Calculated properties

rutile zinc difluoride (P42/mnm, #136) by HSE06 → enthalpy of formation -2.48 eV atom⁻¹ [measured: formation enthalpy -764.4 kJ/mol (298 K, fluorine bomb calorimetry)]
KDP-type ADA by rev-vdW-DF2 → enthalpy of formation -0.91 eV atom⁻¹ [measured: formation enthalpy -251.47 kcal/mol (298 K)]
pyrite-type manganese ditelluride by optB86b-vdW (remark: in its own antiferromagnetic order) → total magnetic moment per atom 0.00 μB per atom
rock-salt zirconium monocarbide by B3LYP → elastic stiffness constant C33 451 GPa, elastic stiffness constant C44 172 GPa, elastic stiffness constant C66 172 GPa [measured: C44 159.3 GPa (single crystal, 298 K, carbon-deficient, ZrC0.89 to ZrC0.94)]
iron(III) selenite (P63/m, #176) by rev-vdW-DF2 (remark: in its own antiferromagnetic order) → total magnetic moment per atom 0.00 μB per atom
β-lithium gallium oxide by BEEF-vdW → volume per atom 11.3 Å3/atom [measured: volume 10.75 Å³/atom (diffraction)]
Ge1 In2 Li2 S6 (Cc, #9), geometry optimized with r2SCAN by QSGW with the vertex → computed smallest valence-to-conduction band separation at the same k-point 4.01 eV [measured: band gap 3.45 eV]
spinel ZFO (Fd-3m, #227) by PBE+U → elastic stiffness constant C33 222 GPa, elastic stiffness constant C44 83.3 GPa, elastic stiffness constant C66 83.3 GPa [measured: C44 75.9 GPa (single crystal, 0 K, ultrasound velocity)]
arsenic(III) iodide (R-3, #148), r2SCAN+rVV10 optimized structure by G0W0 from HSE06 → computed smallest valence-to-conduction band separation at the same k-point 3.33 eV
Br5 Pb2 Rb1 (I4/mcm, #140), r2SCAN+rVV10 optimized structure by G0W0 from r²SCAN, plus r²SCAN's shift by spin-orbit coupling → computed smallest valence-to-conduction band separation at the same k-point 4.26 eV [measured: optical gap 3.51 eV (tetragonal layered, powder, optical absorption spectroscopy)]
tetragonal dimanganese boride by r²SCAN+D4 → site-resolved spin magnetic moment of Mn 2.57 μB, site-resolved spin magnetic moment of B 0.01 μB
kyawthuite (bismuth antimonate) (C2/c, #15) by r²SCAN+D4 → static εr 20.1 [measured: static permittivity 19.3 (powder, microwave dielectric measurement)]
alpha-zirconium monosilicide by HSE06 → a-axis lattice constant 7.003 Å, b lattice parameter 3.780 Å, c 5.284 Å [measured: a = 6.968, b = 3.778, c = 5.291 Å (diffraction, on the paper's own axes)]
ytterbium monophosphide (Fm-3m, #225) by PBE+D3 → site-resolved spin magnetic moment of Yb 0.00 μB [measured: ordered moment 0.79 μB (for Yb)]
Pb (Fm-3m) by B3LYP → elastic stiffness constant C33 47.6 GPa, elastic stiffness constant C44 11.5 GPa, elastic stiffness constant C66 11.5 GPa [measured: C44 14.4 GPa (fcc, single crystal, 298 K)]
Ho-211 (BaHo2CuO5) by BLYP (remark: of the electrons alone, at long wavelengths) → refractive index 2.50, Δn 0.538